Calculated properties

1T'-MoTe2, freestanding sheet, 1-layer-thick film; DFT-LDA; workfunction 4.67 eV [lab value: MoTe2 (1T' (monoclinic), P21/m): work function = 4.5 eV (film, UPS)]
ZrHfSe3Te (P21/m, #11), freestanding sheet, layer count 2; optB88-vdW; workfunction 5.25 eV
ThSbTe (P4/nmm), (100) surface, 10.9 Å film; r2SCAN+SOC; workfunction 4.05 eV
Co2MoTiSi2 (Pmn21, #31), (100) surface, 3.6 Å thick film; revPBE; workfunction 4.23 eV
ordered Zr0.5Ti0.5Se2, freestanding sheet; DFT-LDA; workfunction 5.62 eV
Pb3Se2Te (Immm, #71), (100) surface, 6.7 Å thick film; GGA-PBE (remark: doubtful); workfunction 4.45 eV
4H-Ag, (0001) surface, 4.7 Å thick film; GGA-PBEsol (remark: doubtful: the k-mesh, or the interpolation on it, may be too coarse); workfunction 4.67 eV [lab value: Ag (phase not stated): work function = 4.3 eV (in vacuum)]
Ni2CoSi6 (Immm, #71), (100) surface, 7.6 Å thick film; r2SCAN meta-GGA; workfunction 5.00 eV